Computed values

[r2SCAN] ZrWGe2 in P4/mmm, tetragonal, at 5 GPa: average volume per atom = 16.4 A^3/atom
[HSE03] antiperovskite PbCa3O in Pm-3m, cubic, at 2 GPa: calculated energy gap = 0.19 eV
[PBE] NiCoO2 in R-3m, rhombohedral, +2.4% biaxial strain in the (11-20) plane, other dimensions held: nearest-neighbor distance averaged over all atoms = 2.124 angstrom, minimum distance from Co to its nearest neighbors = 2.139 angstrom, longest Co–X distance (X = first-shell neighbor) = 2.178 angstrom
[PET-OMat-S (machine-learned potential)] hexagonal-diamond germanium in P63/mmc, hexagonal: lowest optical-branch frequency at the BZ center (negative for an imaginary mode) = 50.34 cm⁻¹
[r2SCAN] MgTl3 in P63/mmc, hexagonal, -3% uniaxial strain along [11-20] (remark: doubtful): density of electronic states g(E) within roughly 0.2 eV on either side of the Fermi level = 0.441 states/eV per atom
[GW (G0W0@PBE)] BN in F-43m, -2.4% biaxial strain in the (001) plane, other dimensions held: calculated smallest valence-to-conduction band gap at the same k-point = 11.12 eV [experiment: BN (hexagonal (layered), P63/mmc): smallest direct gap 6.42 eV (film, 300 K, photocurrent excitation spectroscopy)]
[PET-OMAD-S (machine-learned potential)] InGaZnO4 in R3m: average volume per atom = 11.7 A^3/atom
[r2SCAN] TiCoNi2Al2 in Amm2, +1.6% uniaxial strain along [010]: calculated energy gap = 0.00 eV